DFT results

2H-SiC (No. 186), from an initial WZ structure; PBE+D3(BJ); cell volume per atom 10.4 Å³/atom; vs lab value: volume = 10.34 Å³/atom (diffraction)
cubic cesium lithium molybdenum sulfide (CsLiMoS4) (No. 216); PET-OMat-S (machine-learned potential); cell volume per atom 41.2 Å³/atom